Task: estimate the an optimally tuned hybrid with spin-orbit coupling result for TiCu2Cs2GeO6 in P2/c.
Answer: calculated E_gap 3.54 eV

Task: estimate the r2SCAN+U result for RbNiO2 in C2/m (remark: the magnetic order is undecided).
Answer: largest local moment 0.82 μB, net magnetization 0.15 T and ferromagnetic stabilization energy relative to the lowest competing magnetic order 0.0 meV per magnetic atom

Task: estimate the DFT (r2SCAN) result for Al13Ga8Mg2Sr8Li8SiN31 in P1.
Answer: bulk elastic modulus 128 GPa

Q: What does DFT (r2SCAN) give for PbAsO2Cl in P2_12_12_1?
A: The volume per atom is 20.0 A^3/atom.
Measurements on PbAsO2Cl (P212121) find a volume of 19.56 Å³/atom (diffraction).

Q: What does DFT (r2SCAN) give for the (011) face of Ga6Co5Mn in Immm?
A: The E_vac − EF is 3.89 eV.

Q: What does HSE06+D3 give for ScBiS3 in R-3?
A: The E_f is -1.26 eV atom⁻¹.

Task: estimate the hybrid DFT (HSE06) result for AlMgLiP2 in Pna2_1.
Answer: calculated minimum vertical gap between the valence and conduction bands 2.69 eV

Task: estimate the DFT (r2SCAN) result for Nd4TeSe5 in I-4.
Answer: E_f -2.11 eV atom⁻¹

Q: What does DFT (r2SCAN) give for TcW7TaLu15O48 in P1?
A: The shear modulus is 85 GPa and the elastic modulus is 219 GPa.

Q: What does DFT (r2SCAN) give for interstitial He in Si2ON2 in Cmc21?
A: The binding energy of a single interstitial He atom is -0.33 eV, the ΔV on adding one He atom is 3.4 Å³ and the Δμ_tot of the cell upon incorporation of a single He atom is 0.00 μB.

Task: estimate the DFT (r2SCAN) result for NiSmAsO in P4/nmm.
Answer: shear modulus 44 GPa and elastic modulus 116 GPa

Task: estimate the r2SCAN+U result for AlMnBO4 in Pnma.
Answer: net magnetic moment μ 0.00 μB/atom

Task: estimate the PET-MAD result for the (010) face of IrCoN4I3 in Cmmm.
Answer: MLIP molecular adsorption energy of H2 (MLIP-relaxed structures) -0.06 eV

Task: estimate the DFT (r2SCAN) result for the (0001) surface of In3Hf6N4 in P-6m2.
Answer: surface energy 0.72 J/m2

Q: What does the study of a defect (r2SCAN+rVV10, against HSE06's band edges) give for Ag-site Pd (Pd_Ag) in AgSbS2 in Pnma?
A: The E_f(defect) at EF = (EV + EC)/2 for the most favorable chemical potentials is 0.76 eV.

Q: What does DFT (r2SCAN) give for a neutral Cu monovacancy (V_Cu) in Al6Cu7Rh in P3m1?
A: The change in total cell magnetization due to one vacancy is 0.00 μB.

Q: What does DFT (r2SCAN) give for SnTa15GeC14 in P2_1/m?
A: The elongation of the equilibrium crystal shape is 1.21, the Wulff shape flatness is 12.65, the fraction of the Wulff shape covered by the predominant {hkl} family is 88 %, the ⟨γ⟩_Wulff is 0.43 J/m2 and the sphericity of the Wulff shape is 0.36.

Task: estimate the DFT (r2SCAN) result for Sc8CsTe10 in Pmm2.
Answer: bulk elastic modulus 33 GPa

Q: What does DFT (r2SCAN) give for InAgMg2 in P4/mmm?
A: The E_f is -0.16 eV atom⁻¹.

Task: estimate the PBEsol, at the ground state's structure result for CaLaAl3O7 in P21.
Answer: Ce(III) 5d level depth below EC (est.) 0.21 eV

Q: What does r2SCAN+D4 give for HfAl2S4 in P6_3/mmc?
A: The E_f is -1.33 eV atom⁻¹.

Q: What does DFT (r2SCAN) give for Pt5Ni2Co5 in P2_1/m?
A: The E_f is -0.11 eV atom⁻¹.

Task: estimate the r2SCAN+rVV10 result for Ti4Cd2AlC2Bi in P-3m1.
Answer: volume per atom 16.5 A^3/atom

Task: estimate the hybrid DFT (HSE06) result for TiTl2O5 in Pnma.
Answer: E_f -1.50 eV atom⁻¹